First-principles data

HSE06 hybrid DFT run on Sc2InAl2N5 in R-3m finished: computed VBM–CBM gap = 1.98 eV
sX-LDA run on monoclinic Nb1 S4 Y1 in P2/c, on the lattice of LaNbS4 finished: computed VBM–CBM gap = 1.27 eV
rev-vdW-DF2 run on orthorhombic Ni2 Sc2 Si1 in Immm finished: computed VBM–CBM gap = 0.00 eV
r2SCAN+D3(BJ) run on tetragonal La1 Na1 O1 Se1 in P4/nmm finished: computed VBM–CBM gap = 3.41 eV
HSE06 hybrid DFT run on trigonal Na6 O1 Te2 in P-3m1 finished: computed VBM–CBM gap = 2.23 eV
HSE06 hybrid DFT run on tetragonal Al6 Mo1 Nb1 in P4/mmm finished: computed VBM–CBM gap = 0.00 eV
r2SCAN-L run on tetragonal germanium oxide, -2% uniaxial strain along [110] finished: computed VBM–CBM gap = 1.91 eV [lab value: unstrained GeO2 (rutile, P42/mnm): optical gap = 5.35 eV (direct-allowed transition)]
ωB97X run on orthorhombic Ca1 Mg2 Se3 in Immm finished: computed VBM–CBM gap = 7.61 eV
rVV10 run on Tl2Ga2Se3Te in R3m, +2.4% biaxial strain in the (0001) plane (remark: doubtful: the gap is so narrow that the bands may be crossed or inverted) finished: computed VBM–CBM gap = 0.12 eV
HSE06 hybrid DFT run on orthorhombic Cs2 Pd3 Se4 in Fmmm, on the lattice of Cs2Ni3Se4 finished: computed VBM–CBM gap = 1.53 eV
B3LYP run on 4H-stannic sulfide in P63mc, +5.4% shear strain between [0001] and [1-100] finished: computed VBM–CBM gap = 2.67 eV [lab value: unstrained SnS2 (4-layer polytype, P63mc): band gap = 2.22 eV (optical absorption)]
HSE06 hybrid DFT run on tetragonal Al1 H5 K2 in P4/mmm finished: computed VBM–CBM gap = 3.29 eV
HSE06 hybrid DFT run on orthorhombic Hg1 Pb1 S2 in Pmc21, on the lattice of CdHgS2 finished: computed VBM–CBM gap = 1.36 eV
HSE06 hybrid DFT run on hexagonal C1 Mo2 Si2 in P63/mmc finished: computed VBM–CBM gap = 0.00 eV
HSE06 hybrid DFT run on trigonal Ba3 S2 Te1 in P-3m1 finished: computed VBM–CBM gap = 2.24 eV
DFT (PBEsol) run on CsLiCdF6 in P312 finished: computed VBM–CBM gap = 0.00 eV